Computed values

With DFT-HSE06, we obtain for a (110)-oriented CuNi4Pt5 surface (space group P4/mmm) (7.6 Å thick) a total magnetic moment per atom of 0.67 μ_B/atom.
Calculations on a (101)-oriented CuAu4 surface (space group I4/mmm) (8.5 Å thick) with SOGGA yield a WF of 5.00 eV.
With DFT-r2SCAN, we obtain for MoRh2O6 (space group P42/mnm) an E_form of -1.43 eV per atom.
With DFT-PBEsol, we obtain for a neutral interstitial O atom in Ta5TiC3 (space group R3) (supercell of 36 atoms) a DOS near EF (about ±0.4 eV) of 0.404 states/eV per atom.
Calculations on Cl substituting for F (2-fold site) in SrYF5 (space group C2/c) (1 in 20) with DFT-HSE06 yield a cell length a of 4.509 Å, a lattice parameter b of 15.72 Å, a unit-cell parameter c of 5.773 Å, an average bond length at the dopant site (2 nearest neighbors) of 2.684 Å and a relative variation of the volume per atom of 5.494 %.
With SG4, we obtain for a neutral Bi self-interstitial in Bi3Hf2Cu (space group P-4m2) (vs. pure elements, 24 atoms/cell) (remark: doubtful: it includes the strain energy of another functional's geometry) a defect formation enthalpy ΔHf of 0.07 eV.
Calculations on a (010)-oriented Pd5PtGeSi2 surface (space group Amm2) (5.6 Å thick) with DFT-PBEsol yield a DOS near EF (about ±0.2 eV) of 0.292 states/eV per atom.
Calculations on a neutral Te-on-Se antisite defect (site 2 of 3) in ordered ZnS0.2Se0.6Te0.2 (space group Cm) (supercell of 30 atoms) with PBE0-1/3 yield a computed maximum gap around the Fermi energy of 2.679 eV and a computed electronic gap between occupied and empty levels of 2.679 eV.
With rev-vdW-DF2, we obtain for InTl5S4 (space group C2/m) a harmonic mean of the directional hole effective masses of 0.600 m_0.
With DFT-PBEsol, we obtain for a neutral Sc-on-Nb antisite defect in ZnNbSc2 (space group P4/mmm) (supercell of 32 atoms) a DOS near EF (about ±0.4 eV) of 0.946 states/eV per atom.
With DFT-r2SCAN, we obtain for a Ga dopant on a Si site in HfSiC2 (space group P-4m2) (1/8 substitution) a ΔE_sub of 0.91 eV.
With PET-OMAD-S (machine-learned potential), we obtain for a Sc dopant on a Ba site in tetragonal perovskite BTO (1/8 substitution) a ΔE_sub of 0.39 eV.
Calculations on a sheet of Sb6S3Se2Te4 (space group Cm) (1 layer) with PET-OMAD-S+D3(BJ) (machine-learned potential) yield a cleavage energy of 0.66 J/m².
With DFT-r2SCAN, we obtain for YK2SbS4 (space group P2/m) a cell length a of 7.051 Å, a lattice parameter b of 4.041 Å and a unit-cell parameter c of 7.658 Å.
With r2SCAN-L, we obtain for a Sc dopant on a Ti site in NbTi2Si2 (space group P4/mbm) (1/12 substitution) a DOS near EF (about ±0.4 eV) of 0.560 states/eV per atom.
Calculations on a (101)-oriented Ti2Ge surface (space group I4/mcm) (11.7 Å thick) with DFT (LDA) (remark: doubtful: it includes the strain energy of another functional's geometry) yield a surface energy per unit area of 2.19 J/m².
Calculations on a neutral Zr self-interstitial in Ga2InZr2 (space group P4/mbm) (supercell of 30 atoms) with DFT-HSE06 yield a DOS near EF (about ±0.4 eV) of 0.412 states/eV per atom.
With SCAN, we obtain for a neutral Ga-on-Mg antisite defect in Ga3Ru2Mg3 (space group P-62m) (vs. pure elements, 24 atoms/cell) (remark: doubtful: it includes the strain energy of another functional's geometry) a defect formation enthalpy ΔHf of 0.11 eV.
Calculations on a (001)-oriented WTa6C7 surface (space group C2/m) (13.9 Å thick) with WC yield a DOS near EF (about ±0.2 eV) of 0.315 states/eV per atom.
Calculations on a neutral Sr self-interstitial in SnSr2Ge2 (space group P4/mbm) (vs. pure elements, 30 atoms/cell) with DFT-HSE06 (remark: doubtful: it includes the strain energy of another functional's geometry) yield a defect formation enthalpy ΔHf of 2.07 eV.
Calculations on the (110) surface of V3W5 (space group P4/mmm) (10.9 Å film) with DFT-r2SCAN yield a DOS near EF (about ±0.2 eV) of 0.683 states/eV per atom.
With DFT-r2SCAN, we obtain for a (10-11)-oriented InCu2Ag2 surface (space group R-3m) (10.0 Å thick) an average nearest-neighbor distance of 2.599 Å, a slab thickness between the outermost nuclei of 9.062 Å and a shortest interatomic distance of 2.387 Å.
Calculations on Ru2V5 (space group C2/m) with rVV10 yield a DOS near EF (about ±0.2 eV) of 0.673 states/eV per atom.
With DFT-r2SCAN, we obtain for Pt2HfSi2 (space group I4/mmm) an E_form of -0.76 eV per atom.
With r2SCAN+rVV10, we obtain for TlAsS2 (space group P-1) a volume per atom of 26.0 Å^3/atom. Experimentally, TlAsS2 (P21/c) has a volume of 25.76 Å³/atom (diffraction).
Calculations on the (11-20) surface of MgYCuP2 (space group P3m1) (8.0 Å film) with r2SCAN+D3(BJ) yield a surface energy per unit area of 1.35 J/m².
With DFT-r2SCAN, we obtain for As substituting for S (site 1 of 3) in In2S3 (space group I41/amd) (1 in 24) (remark: doubtful) a total magnetization of the cell of 0.333 μ_B and a maximum local spin moment of 0.121 μ_B.
With v2-sregTM, we obtain for a (100)-oriented AuY2Si2 surface (space group P4/mbm) (6.8 Å thick) a WF of 3.20 eV.
With DFT-r2SCAN, we obtain for CuAgYLa (space group F-43m) a cell length a of 7.303 Å, a volumetric mass density of 6.809 g/cm³, an average nearest-neighbor distance of 3.162 Å and a shortest interatomic distance of 3.162 Å.
With DFT-HSE06, we obtain for a Cr dopant on a Fe site (site 2 of 3) in Co3Fe2Ge (space group P-3m1) (1/12 substitution) (remark: doubtful: it includes the strain energy of another functional's geometry) a ΔE_sub of 1.06 eV.
Calculations on Fe substituting for Ni (site 3 of 4) in Pt3Ni4 (space group R3m) (6.25% Fe) with DFT-PBEsol yield a DOS near EF (about ±0.4 eV) of 1.347 states/eV per atom, a degree of spin polarisation around EF of -49.23 %, a total magnetization of the cell of 15.92 μ_B and a maximum local spin moment of 2.949 μ_B.
Calculations on the (10-10) surface of Li3CeSb2 (space group P-3m1) (3.9 Å film) with PBEsol+SOC yield a maximum local spin moment of 0.644 μ_B and a highest atom-resolved orbital moment mL in absolute value of 0.883 μ_B.